First-principles data

| Compound | Symmetry | System | lab value | Method | Remark | Volume per atom [Å³ per atom] |
|---|---|---|---|---|---|---|
| BeAg2TiS4 | I-42m | - | - | MS1 | - | 20.4 |
| Ba2SrO3 | Cmcm | at 4.5 GPa | - | LDA | - | 17.5 |
| Ru<sub>2</sub>HfSb | P4/mmm | - | - | PET-MAD-S 1.6 (machine-learned potential) | - | 16.6 |
| Heusler SnCo<sub>2</sub>Mn | - | +1.5% biaxial strain in the (001) plane | unstrained SnCo2Mn (Fm-3m): volume 13.57 Å³/atom (diffraction) | LDA | - | 12.6 |
| CsZnBiF6 | P312 | - | - | r2SCAN | - | 20.9 |
| L12 Pd<sub>3</sub>Fe | - | - | - | EAM (force field) | - | 14.0 |
| Sn<sub>2</sub>CaTe<sub>3</sub> | P-3m1 | - | - | HSE06 | - | 32.6 |
| NiAs-type titanium monosulfide | - | - | volume 15.18 Å³/atom (diffraction) | SCAN+rVV10 | - | 14.7 |
| Bi<sub>3</sub>CaSr | C2/c | - | - | MACE-MPA-0 (machine-learned potential) | - | 35.4 |
| AlK<sub>3</sub>P<sub>2</sub> | Ibam | +1.6% biaxial strain in the (001) plane | unstrained AlK3P2 (P-1): volume 29.67 Å³/atom (diffraction) | PBEsol | - | 29.1 |
| Al<sub>2</sub>Ca<sub>3</sub>Te<sub>6</sub> | R3 | - | - | r2SCAN | - | 38.4 |
| chalcopyrite silver aluminum sulfide | - | +2% uniaxial strain along [001] | unstrained AgAlS2 (I-42d): volume 20.80 Å³/atom (diffraction) | PET-OMAD-S (machine-learned potential) | - | 20.8 |
| rhombohedral barium titanate | - | - | volume 12.84 Å³/atom (diffraction) | PET-OMAD-S+D3(BJ) (machine-learned potential) | - | 12.4 |
| VNb<sub>3</sub>Ta<sub>2</sub>AsP<sub>5</sub> | Cm | - | - | r2SCAN | - | 15.7 |
| NaMnCl3 | R-3 | -1.5% biaxial strain in the (11-20) plane | unstrained NaMnCl3 (R-3): volume 23.36 Å³/atom (diffraction) | PBEsol | - | 22.4 |
| silicon-III | - | at 4.5 GPa | Si (Ia-3) at ambient pressure: volume 18.26 Å³/atom (diffraction) | B3PW91 | - | 17.5 |
| ZnTaHf | Ima2 | - | - | HSE06 | - | 18.0 |
| RuTi<sub>3</sub> | Pm-3n | - | - | PBEsol | - | 15.2 |
| CuPt<sub>2</sub>W | P4/mmm | +1.5% biaxial strain in the (100) plane | - | EAM (force field) | - | 15.0 |
| AlBN2 | Pmc21 | - | - | PET-OMat-S (machine-learned potential) | - | 8.2 |
| cadmium selenide | I4/m | - | CdSe (P63mc): volume 28.05 Å³/atom (diffraction) | PET-OMat-S (machine-learned potential) | - | 35.7 |
| NiCoHfSi<sub>3</sub> | R3m | at 4 GPa | - | PBEsol | - | 14.0 |
| ordered Mg<sub>0.75</sub>Hg<sub>0.25</sub>O | Imm2 | - | - | MACE-MPA-0 (machine-learned potential) | - | 12.9 |
| GaYO<sub>2</sub>S | P4mm | - | - | r2SCAN | - | 15.4 |
| Ti2Pt2NiCuAl2 | P-4m2 | -2% uniaxial strain along [001] | - | PBEsol | - | 13.9 |
| ZnRu<sub>2</sub>P | P4/mmm | - | - | SCAN | - | 12.7 |
| Cd<sub>3</sub>NiO<sub>4</sub> | Pmmm | - | - | r2SCAN | - | 12.1 |
| Ir<sub>2</sub>Nb<sub>2</sub>La | Fmmm | - | - | MACE-MPA-0 (machine-learned potential) | - | 21.3 |
| Zn<sub>2</sub>AlFe<sub>9</sub> | P-3m1 | - | - | r2SCAN+rVV10 | - | 12.0 |
| Ga<sub>2</sub>Pt<sub>3</sub>Sr | P6/mmm | - | - | mBEEF | - | 18.0 |
| SnAlNaSe<sub>4</sub> | I-4 | - | - | AM05 | - | 29.9 |
| indium monosulfide | Pnnm | +0.5% biaxial strain in the (001) plane | unstrained InS (Pnnm): volume 23.29 Å³/atom (diffraction) | PBEsol+D3 | doubtful: it relaxed to a cell whose proportions differ from the given one's by over 8% | 22.3 |